{"compound": "MgCuO2", "space_group": "P4mm", "method": "rev-vdW-DF2", "volume [Å³/atom]": 10.1}
{"compound": "ScGa2N3", "space_group": "P3m1", "method": "DFT (LDA)", "volume [Å³/atom]": 11.9}
{"compound": "CoNi3O4", "space_group": "Cmmm", "system": "uniaxially strained by +2% along [001]", "method": "r2SCAN+rVV10", "largest spin moment on one atom [μB]": 2.576}
{"compound": "PbSi6C", "space_group": "P1", "method": "PET-OMat-S (machine-learned potential)", "bulk modulus [GPa]": 86}
{"compound": "Sn7Si", "space_group": "P-43m", "method": "GFN1-xTB (tight binding)", "shear modulus (Hill average) [GPa]": 20.51, "Young's modulus (Hill average) [GPa]": 55.30, "elastic constant C11 [GPa]": 78.09, "elastic constant C12 [GPa]": 51.95, "elastic constant C44 [GPa]": 27.75, "Poisson's ratio (Hill average)": 0.348}
{"compound": "KTaO3", "space_group": "Pm-3m", "method": "DFT-PBEsol", "remark": "doubtful", "hole mass (harmonic mean over directions) [m_e]": 1.426}
{"compound": "SnZrO3", "space_group": "P4mm", "method": "DFT (r2SCAN)", "volume [Å³/atom]": 14.5}
{"compound": "SnGeSiN4", "space_group": "Cm", "system": "ε_biax = +1% in the (001) plane", "method": "PBE0@PBE", "calculated smallest direct gap [eV]": 2.930}
{"compound": "1T-HfS2", "system": "[1-100]–[0001] shear strain: +1.12%", "method": "PBE+D3(BJ)", "lowest optical phonon at the zone centre (negative if imaginary) [cm⁻¹]": 151.3, "mean electronic relative permittivity": 9.035, "long-wavelength refractive index (mean over directions)": 3.006, "measured": "unstrained HfS2 (P-3m1): electronic permittivity 6.2 (in the basal plane, infrared reflectivity), refractive index 2.49"}
{"compound": "C15 Au2Pb", "method": "DFT-PBE", "volume [Å³/atom]": 22.4, "measured": "volume 20.75 Å³/atom (diffraction)"}
{"compound": "Hf3Zr2N5", "space_group": "R-3m", "system": "-2% biaxial strain in the (0001) plane", "method": "DFT-PBE", "volume [Å³/atom]": 11.6}
{"compound": "Co2GePd2Si5", "space_group": "P4mm", "method": "DFT-PBEsol", "formation energy [eV/atom]": -0.27}
{"compound": "HfTaV2Si4", "space_group": "Pmmm", "method": "DFT-PBE", "density of states within about 0.2 eV of the Fermi level [states/eV per atom]": 0.613}
{"compound": "NaSbO2", "space_group": "P4mm", "system": "ε_biax = +2% in the (110) plane", "method": "MS2", "calculated band gap [eV]": 1.12}
{"compound": "WSSe", "space_group": "Cm", "method": "HSE06@PBE", "calculated band gap [eV]": 1.27, "measured": "WSSe (P3m1): optical gap 1.89 eV (film, 1 layer, 4 K, reflectance contrast and photoluminescence)"}
{"compound": "Fe12Ni11C6", "space_group": "Fm-3m", "method": "DFT-PBE", "volume [Å³/atom]": 9.7}
{"compound": "TiWO5", "space_group": "Amm2", "system": "biaxially strained by +3.6% in the (001) plane, cell otherwise fixed", "method": "DFT-PBEsol", "mean distance to the nearest neighbour [Å]": 1.924, "shortest distance from W to its first shell of neighbours [Å]": 1.825, "longest distance from W to its first shell of neighbours [Å]": 1.987}
{"compound": "NiMo", "space_group": "Pm-3m", "method": "EAM (force field)", "remark": "doubtful: the cell is unstable against strain in DFT", "bulk modulus [GPa]": 186}
{"compound": "Si8C7Ge", "space_group": "Pm", "method": "PET-OMAD-S (machine-learned potential)", "lowest optical phonon at the zone centre (negative if imaginary) [cm⁻¹]": 115.4}
{"compound": "ilmenite MgSnO3", "method": "DFT-PBE", "volume [Å³/atom]": 11.7}
{"compound": "Ga2SbCl", "space_group": "R-3m", "method": "PET-OMat-S (machine-learned potential)", "formation energy [eV/atom]": -0.26}
{"compound": "Fe2Co3Ni3", "space_group": "Pmmm", "system": "ε_biax = +4.5% in the (001) plane", "method": "DFT-PBEsol", "density of states within about 0.2 eV of the Fermi level [states/eV per atom]": 0.856, "spin polarisation near the Fermi level [%]": -57.28, "largest spin moment on one atom [μB]": 2.656, "mean in-plane stress, positive in tension [GPa]": 7.274}
{"compound": "PbSnSSe", "space_group": "Pmm2", "system": "[010]–[100] shear strain: +4.5%", "method": "SevenNet-l3i5 (machine-learned potential)", "lowest optical phonon at the zone centre (negative if imaginary) [cm⁻¹]": -28.37}
{"compound": "La5Sn3", "space_group": "P63/mcm", "method": "DFT-PBEsol", "calculated band gap [eV]": 0.00}